First-principles data

| Formula | Space group | Case | Functional | Remark | Result | measured |
|---|---|---|---|---|---|---|
| AgCuIn2Bi4 | P3m1 | - | r2SCAN | - | density of states within about 0.2 eV of the Fermi level 0.498 states/eV per atom | - |
| Cu2 Se3 Si1 | Cc | - | PBEsol | - | hole mass (harmonic mean over directions) 0.162 m_e; median energy of the optical transitions 3.113 eV | - |
| niobium molybdenum nitride Nb3MoN4 | P-6m2 | biaxially strained by +1% in the (0001) plane | r2SCAN | - | volume 10.7 Å³ per atom | - |
| Ge4Si7C | P3m1 | - | HISS | - | theoretical band gap 0.23 eV | - |
| strontium copper selenide SrCuSe2 | Cmcm | - | HSE06 | - | density of states within about 0.2 eV of the Fermi level 0.089 states/eV per atom | - |
| ordered Ge0.75Si0.25 | P21/m | biaxially strained by +1% in the (001) plane | PBEsol | without LO-TO splitting | highest zone-center phonon frequency 453 cm⁻¹ | - |
| C10H24Cu2N4O8 | P-1 | external pressure of 1 GPa | r²SCAN+D4 | not the ground state | net magnetic moment 0.04 μB per atom | - |
| mercuric molybdate (HgMoO4) | P2/c | - | PBEsol | - | volume 12.9 Å³ per atom | HgMoO4 (C2/c): volume = 13.58 Å³/atom (diffraction) |